## inverse Heusler CoFe2Ge, ε_[001] = +1%, uniaxial
rMS-RPBEl results
net magnetic moment: 1.26 μB/atom
experiment: unstrained CoFe2Ge (F-43m): saturation moment per atom = 1.35 μB (polycrystal, 5 K, SQUID magnetometry at 5 T)

## monoclinic vanadium(III) chloride (No. 15), external pressure of 2 GPa
DFT (LDA) results
net magnetic moment: 0.50 μB/atom

## Mn2V3GaS8 (R-3m)
DFT-PBEsol results
remark: not the ground state
net magnetic moment: 1.09 μB/atom

## tetragonal CoFe2ScC (No. 123)
rVV10 results
remark: doubtful: the result may owe much to the strain of another method's geometry
net magnetic moment: 0.39 μB/atom

## monoclinic NiAlNa2O4 (No. 10), external pressure of 2 GPa
MGGAC results
remark: not the ground state
net magnetic moment: 0.00 μB/atom

## rhombohedral NiCrF6 (No. 148), (0001) plane strained biaxially by -3%
PBEsol+SOC results
net magnetic moment: 0.00 μB/atom

## tetragonal Pd3PtFe2Re4 (No. 99), constrained to the Re4Fe2PtNi3 lattice
r2SCAN-L results
net magnetic moment: 0.36 μB/atom

## tetragonal CoMg2PN4 (No. 121)
optB86b-vdW results
net magnetic moment: 0.00 μB/atom

## B2 iron monoaluminide, (111) plane strained biaxially by -0.8%
r2SCAN+SOC results
net magnetic moment: 0.39 μB/atom

## Ca3MgFe2O9 (P-3m1)
hybrid DFT (HSE06) results
net magnetic moment: 0.00 μB/atom

## monoclinic Pt2CoFe9 (No. 12)
WC results
net magnetic moment: 2.25 μB/atom

## monoclinic MnScCl5 (No. 15)
HISS results
net magnetic moment: 0.71 μB/atom

## Ba2RuPbS6 (P4/mmm)
hybrid DFT (HSE06) results
net magnetic moment: 0.31 μB/atom

## hexagonal iron(II) selenide (No. 194)
DFT (LDA) results
net magnetic moment: 0.90 μB/atom

## tetragonal ZnFe2RuC (No. 123), ε = +3.6% along [001], all other strain components zero
mBEEF results
net magnetic moment: 0.84 μB/atom

## orthorhombic Al6Rh2IrCo2Ru (No. 25), Pmm2-type order, 17% pairs of dissimilar atoms
HSEsol results
net magnetic moment: 0.11 μB/atom

## cubic CdCuMn2 (No. 216), constrained to the Mn2CuIn lattice
MVS results
net magnetic moment: 0.02 μB/atom

## monoclinic Al2NiCo3 (No. 8), (100) plane strained biaxially by -0.8%
hybrid DFT (HSE06) results
net magnetic moment: 0.98 μB/atom

## tetragonal MnYC (No. 131)
PBEsol+SOC results
remark: not the ground state
net magnetic moment: 0.79 μB/atom

## tetragonal Ag4CuCo3 (No. 123)
WC results
net magnetic moment: 0.65 μB/atom

## tetragonal AgRh6Co (No. 123)
HISS results
remark: not the ground state
net magnetic moment: 0.03 μB/atom

## cubic Ni7InO12 (No. 204)
N12 results
net magnetic moment: 0.00 μB/atom

## Ru3Co2 (I4/mmm), -2.4% uniaxial strain along [001]
DFT (LDA) results
remark: doubtful
net magnetic moment: 0.39 μB/atom

## Co3PtNi4 (P4/mmm)
DFT-PBEsol results
net magnetic moment: 0.98 μB/atom

## hexagonal ZnNi6Sc (No. 187)
DFT (r2SCAN) results
net magnetic moment: 0.23 μB/atom

## tetragonal FeMnYGe2 (No. 119), (001) plane strained biaxially by -0.75%
HISS results
net magnetic moment: 1.21 μB/atom

## trigonal Cu5NiRh4 (No. 156), (0001) biaxial strain, ε∥ = +1%, ε⊥ = 0
HISS results
net magnetic moment: 0.49 μB/atom

## tetragonal MnCs2Cl5Br (No. 107), up-up-down magnetic order
DFT-PBEsol results
net magnetic moment: 0.11 μB/atom

## hexagonal GOS
HSE03 results
net magnetic moment: 2.80 μB/atom

## rhombohedral CrCaF6 (No. 148)
LDA+U results
net magnetic moment: 0.25 μB/atom

## monoclinic Mn3MgSeSTe2 (No. 8)
hybrid DFT (HSE06) results
net magnetic moment: 1.88 μB/atom

## Mn3Si (Fm-3m), +1% biaxial strain in the (001) plane, other dimensions held
DFT (LDA) results
net magnetic moment: 0.31 μB/atom